DFT results

formula & space group & case & method & remark & result & lab value \\
\hline
tetragonal K₂LiInCl₆ & P4/mmm & - & GGA-PBEsol & - & bulk elastic modulus 23 GPa & - \\
PdNiGe2 & P21/c & -1.5% biaxial strain in the (001) plane & GGA-PBE & - & lattice parameter along the a axis 6.948 angstrom; lattice constant b 5.522 angstrom; c lattice constant 7.070 angstrom; density 8.545 g/cc; average nearest-neighbour interatomic distance 2.422 angstrom; minimum first-shell distance around Ni 2.387 angstrom & - \\
tetragonal Tm₇Ni₄InGe₁₂ & P4/m & - & GGA-PBE & - & E_f -0.67 eV per atom & - \\
rhombohedral Sc₂GaAlO₆ & R3 & +2.25% shear, axes [0001] and [11̄00] & GGA-PBE & doubtful & m_e* 2.35 m_e & - \\
monoclinic Al₂SiO₅ & C2/c & - & r²SCAN & doubtful: it includes the strain energy of another functional's geometry & E_f -3.17 eV per atom & Al2SiO5 (sillimanite, Pnma): formation enthalpy -2585.8 kJ/mol (298.15 K) \\
Pb4Sn3Se7 & R-3m & +2% biaxial strain in the (0001) plane & vdW-DF & - & calculated direct band gap 0.503 eV & - \\
wurtzite indium antimonide & - & - & DFT-LDA & - & cell volume per atom 33.7 Å^3/atom & InSb (F-43m): volume 34.12 Å³/atom (diffraction) \\
monoclinic Li₂NiV₂O₇ & P2₁ & - & PBE+U & - & cell volume per atom 15.8 Å^3/atom & - \\
HfZrCoP & P21/m & - & GGA-PBE & - & cell volume per atom 16.4 Å^3/atom & - \\
monoclinic Pt₂PdNiSi₄ & Pm & ε_biax = -1.5% in the (001) plane & r²SCAN & - & N(E) within ~0.2 eV of E_F 0.258 states/eV per atom & - \\
trigonal ordered InP₀.₅As₀.₅ & P3m1 & - & GGA-PBE & - & cell volume per atom 28.0 Å^3/atom & - \\
hexagonal InPbSi & P6₃/mmc & at 1.5 GPa & r²SCAN & - & (V − V_0)/V_0 -2.720 % & - \\